MgRhTiTl (F-43m, cubic) by MS1 -> volume 17 Å³/atom
AgLa2 (I4/mmm, tetragonal) by r2SCAN+D4 -> volume 30 Å³/atom
cubic perovskite strontium metasilicate, ε_[110] = +3%, uniaxial by rigid-ion Morse (force field) -> volume 11 Å³/atom; vs lab value: unstrained SrSiO3 (C2/c): volume = 14.92 Å³/atom (293 K, diffraction)
GaNSr (P4/nmm, tetragonal), ε_[100] = -2%, uniaxial by PBEsol -> volume 18 Å³/atom
HgPbSSe (P63mc, hexagonal) by PBEsol -> volume 31 Å³/atom
LaLiMgPd2 (I-4m2, tetragonal), ε_[100] = +1.6%, uniaxial by vdW-DF-cx -> volume 20 Å³/atom
Cu2GeTi (P4/mmm, tetragonal) by HSEsol -> volume 13 Å³/atom
Cu2ScAlSe4 (I-42m) by PBEsol -> volume 22 Å³/atom
W8AlGa3 (Immm) by PET-MAD-S 1.6 (machine-learned potential) -> volume 15 Å³/atom
As2Mg (I4122, tetragonal), pressurized to 1 GPa by PBEsol -> volume 23 Å³/atom
Ni2PtY3 (P4/mmm, tetragonal) by r2SCAN -> volume 20 Å³/atom
rock-salt CaO (Fm-3m), at 8 GPa by r2SCAN -> volume 13 Å³/atom; vs lab value: CaO (Fm-3m) at ambient pressure: volume = 13.91 Å³/atom (diffraction)
GeMo3PtSi3 (P4mm, tetragonal) by HSE06 -> volume 14 Å³/atom
Al4Ir2Rh (R-3m, rhombohedral) by HSE06 -> volume 15 Å³/atom
RuPdZnGa (Pmmm) by PET-OMAD-S (machine-learned potential) -> volume 14 Å³/atom
PtS3Se3Sn2 (Cm, monoclinic), (001)-plane biaxial strain: +1% by rVV10 -> volume 24 Å³/atom
rock-salt aluminum nitride by MEAM (force field) -> volume 9 Å³/atom; vs lab value: AlN (P63mc): volume = 10.43 Å³/atom (diffraction)
AgHf3 (P4/mmm, tetragonal) by HSE06 -> volume 21 Å³/atom
Cu4PbSnTe6 (Cm, monoclinic) by LDA -> volume 28 Å³/atom
Hg2STe (P-4m2, tetragonal), (001)-plane biaxial strain: +3% by PBEsol+D3(BJ) -> volume 29 Å³/atom
CsCa4P2As (P4/mmm) by LDA -> volume 32 Å³/atom
CdMgO3Zn (Imm2, orthorhombic) by PBEsol -> volume 13 Å³/atom
AlGa6O12Sc (R-3, rhombohedral) by MACE-MPA-0 (machine-learned potential) -> volume 10 Å³/atom
Sc2TaRu3Si3 (Amm2) by PBEsol -> volume 15 Å³/atom